## K2SeBr6 (Fm-3m), +0.5% biaxial strain in the (001) plane
PBE0@PBE results
calculated smallest direct gap: 3.692 eV

## B3AlP2Sb2 (Amm2)
PBEsol results
density of states within about 0.2 eV of the Fermi level: 0.153 states/eV per atom

## Ta6NbMn6C8 (P6/m)
PBE results
formation energy: 0.01 eV per atom

## YScSi2O7 (C2), (100) biaxial strain, ε = +1.6%
GW (G₀W₀@PBE) results
calculated smallest direct gap: 7.776 eV

## GeSi15 (Amm2), +1.5% biaxial strain in the (010) plane
PBEsol results
remark: doubtful
mean electron effective mass: 0.45 electron masses

## MgMnO2 (R-3m)
LDA+U results
remark: not the ground state
largest spin moment on one atom: 4.466 μB

## ordered CsCl0.5Br0.5 (P4/mmm), ε_biax = +3% in the (001) plane, all other strains zero
HSE06 results
calculated band gap: 5.75 eV

## Pd4HfSi (Pmmn)
PBE results
density: 11.07 g/cm³
mean distance to the nearest neighbour: 2.555 Å
lattice constant a: 4.481 Å
lattice constant b: 5.579 Å
lattice constant c: 7.584 Å
mean distance from the Hf site to its 11 nearest neighbours: 2.817 Å

## ordered RuGe0.5Si0.5 (P2_1)
HSE06 results
remark: doubtful: the step to a band edge, which was taken from another method's bands, may not hold here
calculated smallest direct gap: 0.771 eV
experimental value: RuGe0.5Si0.5 (alloy, P213): band gap = 0.2 eV (electrical transport)

## ScIn2AlO6 (R3)
PBE results
remark: doubtful
hole mass (harmonic mean over directions): 2.453 m_e

## CaHg3 (Pm-3m)
r2SCAN results
density of states within about 0.2 eV of the Fermi level: 0.458 states/eV per atom
mean Fermi velocity: 8.766 10⁵ m/s

## In3P2As (P3m1), (0001) biaxial strain, ε = -1%
r2SCAN results
energy relative to the unstrained cell: 2.380 meV/atom
mean in-plane stress, positive in tension: -1.437 GPa

## Cr3Si-type Nb3Pt, (111) biaxial strain, ε = -1.5%
r2SCAN results
volume: 17.0 Å³ per atom
experimental value: unstrained Nb3Pt (Pm-3n): volume = 17.13 Å³/atom (diffraction)

## Mo2SSe2Te (P3m1), -0.75% uniaxial strain along [0001]
PBE+D3(BJ) results
lattice constant a: 3.294 Å
lattice constant c: 12.70 Å
density: 7.088 g/cm³
mean distance to the nearest neighbour: 2.519 Å
shortest distance from S to its first shell of neighbours: 2.425 Å
longest distance from S to its first shell of neighbours: 2.425 Å

## Ta2CrCN2 (P-6m2)
PBEsol results
volume: 10.0 Å³ per atom

## TaMoN2 (P3m1)
PET-OMAD-S (machine-learned potential) results
shear modulus (Hill average): 54.40 GPa
Young's modulus (Hill average): 152.4 GPa
elastic constant C11: 295.9 GPa
elastic constant C12: 187.1 GPa
elastic constant C13: 231.7 GPa
elastic constant C33: 564.3 GPa

## GeSn2N4 (Pm)
HSE06@PBE results
calculated smallest direct gap: 1.432 eV

## ordered Ga0.5Al0.5P (R3m)
LDA results
bulk modulus: 89 GPa

## YAlS3 (Imma)
WC results
hole mass (harmonic mean over directions): 0.598 m_e

## carbon dioxide (CO2) (P6_222), 12 GPa
AM05 results
calculated smallest direct gap: 6.567 eV

## ZrSi2C3 (I-4m2)
r2SCAN results
remark: doubtful
hole mass (harmonic mean over directions): 0.625 m_e

## 2H-aluminum phosphide, ε_biax = +2% in the (0001) plane, all other strains zero
HSE06@PBE results
calculated smallest direct gap: 2.890 eV
experimental value: unstrained AlP (zincblende, F-43m): smallest direct gap = 3.62 eV (300 K, excitonic gap, photoluminescence)

## PtSn4 (Ccce)
r2SCAN results
density of states within about 0.2 eV of the Fermi level: 0.285 states/eV per atom

## CdZnAl4O8 (F-43m)
MACE-MPA-0+D3(BJ) (machine-learned potential) results
shear modulus (Hill average): 77.18 GPa
Young's modulus (Hill average): 203.7 GPa
elastic constant C11: 245.6 GPa
elastic constant C12: 159.1 GPa
elastic constant C44: 113.7 GPa
Poisson's ratio (Hill average): 0.319